Calculated properties

crystal, space group, system, experiment, theory, result
TiNi2Si6, P-3m1, -3% biaxial strain in the (0001) plane, -, r²SCAN+rVV10, DOS within ~0.2 eV of EF 0.339 states/eV per atom
NaBa2Fe2N3, C2/c, -, -, HSE06 hybrid DFT, mean atomic volume 19 Å^3/atom
TiMo2TaS8, P-6m2, +0.8% uniaxial strain along [1-100], -, r²SCAN+D3(BJ), DOS within ~0.4 eV of EF 0.293 states/eV per atom; strain energy per atom 0.590 meV atom⁻¹; longitudinal stress in uniaxial tension (+) or compression (−) 1.473 GPa
ε-Ti2N, P4_2/mnm, -, -, PBEsol+DMFT, computed bandgap 0.0 eV
V3WCN2, Imm2, -, -, r2SCAN meta-GGA, lattice constant a 4.101 Å; lattice parameter b 4.144 Å; cell parameter along the c axis 8.209 Å; D_calc 8.968 g/cm³; mean nearest-neighbour (NN) spacing 2.034 Å; shortest N nearest-neighbour distance 2.026 Å
hexagonal La2O3, P-3m1, -, band gap 5.5 eV, DD-r²SCANH, computed bandgap 6.1 eV
CO2, Pbcn, at 4.5 GPa, "CO2 (Pa-3) at ambient pressure: volume 14.82 Å³/atom (150 K, diffraction)", HSE06+D3, mean atomic volume 12 Å^3/atom
Ag13In3, Amm2, -, -, r2SCAN meta-GGA, DOS within ~0.4 eV of EF 0.284 states/eV per atom
Cu9InSn2, P-6m2, -, -, DFT (PBEsol), mean atomic volume 15 Å^3/atom
Co5Ge, Cmmm, -, -, BEEF-vdW, net magnetic moment μ 1.1 μB per atom
MgYRh2Ga2, P-3m1, -, -, MACE-MPA-0 (machine-learned potential), lowest ω_opt(Γ) (< 0 if imaginary) 93.08 1/cm
V2MoO8, Cmm2, -0.75% uniaxial strain along [100], -, DFT (PBEsol), electron band mass 0.98 m_0
Pd3In2Sn3, R-3m, -, -, r²SCAN+rVV10, formation enthalpy -0.2 eV/atom
Sn2GeZnS4, Pm, -, -, TPSSh, computed bandgap 1.1 eV
Sc3BiSe2, Immm, in the Sc3BiTe2 lattice, -, TASK, DOS within ~0.2 eV of EF 0.696 states/eV per atom
GeSiO4, Fdd2, +3% uniaxial strain along [001], -, r²SCAN0, computed bandgap 7.5 eV